Simulation summary

We ran MACE-MPA-0 (machine-learned potential) on SnGe2C (R3m, rhombohedral) (remark: without LO-TO splitting) and found that its highest-frequency Γ mode without LO–TO splitting is 536 cm^-1.

When alpha-CsCl (Pm-3m, cubic) (at 2 GPa) is calculated with DFT-LDA (remark: without LO-TO splitting), the highest-frequency Γ mode without LO–TO splitting is 134 cm^-1. When CsCl (Pm-3m) is measured, the highest zone-centre phonon is 101 cm⁻¹ (film, far-infrared transmission).

We ran GFN1-xTB (tight binding) on SiGe (Amm2, orthorhombic) (+2.4% biaxial strain in the (100) plane, other dimensions held) (remark: without LO-TO splitting) and found that its highest-frequency Γ mode without LO–TO splitting is 354 cm^-1. In the lab, Si0.5Ge0.5 (diamond-type random alloy, Fd-3m) shows a highest zone-centre phonon of 490 cm⁻¹ (film, 300 K, Raman scattering).

We ran PET-MAD-S 1.6 (machine-learned potential) on NiSi2 (Fm-3m) (at 16 GPa) (remark: without LO-TO splitting) and found that its highest-frequency Γ mode without LO–TO splitting is 387 cm^-1.

We ran r²SCAN on WMo (Cmme) (at 12 GPa) (remark: without LO-TO splitting) and found that its highest-frequency Γ mode without LO–TO splitting is 276 cm^-1.

When TaWGe2 (P4/mmm, tetragonal) is calculated with MACE-MPA-0 (machine-learned potential) (remark: without LO-TO splitting), the highest-frequency Γ mode without LO–TO splitting is 225 cm^-1.

We ran GGA-PBEsol on Ge (Ia-3, cubic) (at 1 GPa) (remark: without LO-TO splitting) and found that its highest-frequency Γ mode without LO–TO splitting is 260 cm^-1. As measured, Ge (diamond, Fd-3m) at ambient pressure has a highest zone-centre phonon of 300.7 cm⁻¹ (single crystal, 298 K, Raman scattering).

When a sheet of PbFI (-1.5% biaxial strain in its plane) is calculated with GGA-PBE (remark: without LO-TO splitting), the highest-frequency Γ mode without LO–TO splitting is 324 cm^-1.

When CoTiAl (I4mm, tetragonal) is calculated with MACE-MPA-0 (machine-learned potential) (remark: without LO-TO splitting), the highest-frequency Γ mode without LO–TO splitting is 295 cm^-1.

We ran SevenNet-0 (machine-learned potential) on Sc2InYN4 (P4/mmm) (remark: without LO-TO splitting) and found that its highest-frequency Γ mode without LO–TO splitting is 536 cm^-1.

When an isolated sheet of BiSbS3 (on the lattice of BiSbSe3) is calculated with MACE-MPA-0+D3(BJ) (machine-learned potential) (remark: without LO-TO splitting), the highest-frequency Γ mode without LO–TO splitting is 300 cm^-1.

When hexagonal GaN (+1.5% biaxial strain in the (0001) plane) is calculated with GFN1-xTB (tight binding) (remark: without LO-TO splitting), the highest-frequency Γ mode without LO–TO splitting is 456 cm^-1. In experiments on unstrained GaN (P63mc), the highest zone-centre phonon is 692 cm⁻¹ (300 K, inelastic x-ray scattering).

When hexagonal WC (P-6m2, hexagonal) is calculated with PET-OMat-S (machine-learned potential) (remark: without LO-TO splitting), the highest-frequency Γ mode without LO–TO splitting is 613 cm^-1.

We ran Stillinger-Weber (force field) on Hg5S3Se2 (R3m, rhombohedral) (remark: without LO-TO splitting) and found that its highest-frequency Γ mode without LO–TO splitting is 342 cm^-1.

When GaB3N2P2 (P-6m2, hexagonal) is calculated with DFT-LDA (remark: without LO-TO splitting), the highest-frequency Γ mode without LO–TO splitting is 1140 cm^-1.

When TiSiO4 (F-43m, cubic) is calculated with GGA-PBEsol (remark: without LO-TO splitting), the highest-frequency Γ mode without LO–TO splitting is 1073 cm^-1.